Simulation summary

Crystal, Space group, Case, Functional, Remark, Result, measured
Mg2PtSn(110) surface, "P4/mmm, tetragonal", 4.4-Å-thick slab, vdW-DF2, doubtful, average DOS within approximately ±0.2 eV of the Fermi level 0.422 states/eV per atom, -
iron(III) vanadate, "Pnc2, orthorhombic", "Pb on the Fe site, substitution level 1/4", N12, not the ground state, net spin magnetic moment per cell 14 μ_B; largest single-site spin moment (m_max) 3.701 μ_B, -
Ti6CON, "P4_2nm, tetragonal", -, DFT-HSE06, -, cell volume per atom 12.3 Å^3/atom, -
B5P2AsSb2(010) surface, "Imm2, orthorhombic", 6.8-Å-thick slab, HISS, -, VBM depth below vacuum 5.53 eV, -
RuPt2Al4(0001) surface, "R-3m, rhombohedral", 13.7-Å-thick slab, DFT-r2SCAN, -, work function 4.76 eV, -
Nb12Al3Sn, "Pmmm, orthorhombic", "neutral missing Nb atom (site 3 of 5), 32-atom simulation cell, with respect to the elemental phases", optB88-vdW, doubtful: it includes the strain energy of another functional's geometry, defect formation enthalpy ΔHf 2.17 eV, -
HfZr12Zn3, "P4/mmm, tetragonal", "neutral Zr-on-Zn antisite (site 1 of 2), 32-site supercell", DFT-PBEsol, -, average DOS within approximately ±0.4 eV of the Fermi level 1.129 states/eV per atom, -
In3GaP4, I-42m, "(100) surface, 5.8 Å film", DFT (LDA), doubtful: it includes the strain energy of another functional's geometry, specific surface energy 0.98 J/m², -
CuPdBiSe3, P212121, "(010) surface, 4.0 Å film", HISS, -, E_vac − E_CBM 4.93 eV, -
full-Heusler FeCo2Ga, -, "Al on the Ga site, substitution level 1/8", DFT-r2SCAN, -, average DOS within approximately ±0.4 eV of the Fermi level 0.457 states/eV per atom; spin polarization around the Fermi energy -20.23 %; net spin magnetic moment per cell 41.35 μ_B; largest single-site spin moment (m_max) 2.971 μ_B, -
Mg2HfPt3, P-3m1, "(10-10) surface, 3.9 Å film", mBEEF, doubtful, work function 3.80 eV, -
V4MoRh5, "P4/mmm, tetragonal", -, DFT-PBEsol, -, c33 426.7 GPa; c44 146.0 GPa; Voigt-Reuss-Hill Poisson ratio ν_VRH 0.302, -
IrB, Pnma, -, DFT-r2SCAN, -, average DOS within approximately ±0.4 eV of the Fermi level 0.117 states/eV per atom, -
ordered Mg0.5Zn0.5O, "Pmma, orthorhombic", -, DFT-HSE06, -, calculated lowest direct band-gap energy E_dir 4.583 eV, "Mg0.5Zn0.5O (alloy, P63mc): band gap = 4.5 eV (film)"
Y6ZnGeN8, P-42m, "Al substituting for Ge, 1 in 4", PET-OMAD-S (machine-learned potential), -, substitution energy -1.43 eV, -
Ni3Cu7, C2/m, -, r2SCAN+rVV10, doubtful: it includes the strain energy of another functional's geometry, formation enthalpy 0.04 eV per atom, -
Y2TiPd9, P4/mmm, "neutral Pd vacancy (site 2 of 4), 24-atom cell", DFT-r2SCAN, -, mean radial displacement of the defect's first coordination shell (positive outward) -0.015 Å; greatest distance moved by any host atom 0.079 Å, -
Hf4NbZn5(101) surface, "P4/mmm, tetragonal", 6.5-Å-thick slab, DFT-r2SCAN, -, work function 4.11 eV, -
AuAg2, "Immm, orthorhombic", -, SevenNet-0 (machine-learned potential), -, formation enthalpy -0.05 eV per atom, -
Cs2IrF2Br4, "C2/m, monoclinic", "Bi on the Ir site, substitution level 1/4", vdW-DF-C09, -, net spin magnetic moment per cell 4 μ_B; largest single-site spin moment (m_max) 0.760 μ_B, -
Cs2Rb2Na8As3P, Fmm2, -, SevenNet-0 (machine-learned potential), doubtful: it relaxed to a cell whose proportions differ from the given one's by over 8%, formation enthalpy -0.35 eV per atom, -
Na5Li3, Im-3m, -, DFT-HSE06, -, average DOS within approximately ±0.4 eV of the Fermi level 0.390 states/eV per atom; alloy formation energy referenced to the Im-3m phases of sodium and lithium 47.89 meV per atom, -
In3AlAs2Sb2, P3m1, "(11-20) surface, 4.4 Å film", r2SCAN+D3(BJ)-ATM, doubtful: it includes the strain energy of another functional's geometry, specific surface energy 0.44 J/m², -
RhPtNi2, "P4mm, tetragonal", -, mBEEF, -, net spin moment 0.69 μB/atom, -
Fe2Pd3Ni(100) surface, "C2/m, monoclinic", 11.8-Å-thick slab, EAM (force field), -, specific surface energy 1.86 J/m², -
Hg6SeTe5, "Pm, monoclinic", "neutral H in an interstitial position, 24-site supercell", DFT-HSE06, -, calculated energy of the lowest unoccupied state relative to the highest occupied state 0.000 eV, -
HgZn2Te3, "Imm2, orthorhombic", -, Stillinger-Weber (force field), -, lowest Γ-point phonon frequency excluding acoustic modes (imaginary reported as negative) 54.12 cm-1, -
NiGe, P4/nmm, "(001) surface, 9.6 Å film", DFT-PBEsol, doubtful, average DOS within approximately ±0.2 eV of the Fermi level 0.615 states/eV per atom, -
skutterudite LaPt4Ge12, -, "neutral Pt self-interstitial, 34-atom simulation cell, with respect to the elemental phases", DFT-HSE06, doubtful: it includes the strain energy of another functional's geometry, defect formation enthalpy ΔHf -0.41 eV, -
distrontium stannate, "P4_2/ncm, tetragonal", "Na on the Sn site, substitution level 1/4", DFT-r2SCAN, -, calculated largest gap near EF 2.678 eV; calculated energy of the lowest unoccupied state relative to the highest occupied state 0.000 eV, "undoped Sr2SnO4 (Cmce): optical gap = 4.6 eV (roughly, at an unstated temperature, by optical absorption)"
Mo2CrIr5, "Amm2, orthorhombic", "neutral missing Mo atom (next to 2 Cr, 8 Ir and 2 Mo), 32-atom simulation cell, with respect to the elemental phases", MACE-MPA-0 (machine-learned potential), -, defect formation enthalpy ΔHf 2.45 eV, -
MoSn2O6, "P4_2/mnm, tetragonal", -, PBEsol+DMFT, -, largest local d moment surviving at long times in the paramagnet 1.807 μ_B; highest instantaneous on-site magnetic moment of the d electrons 2.151 μ_B, -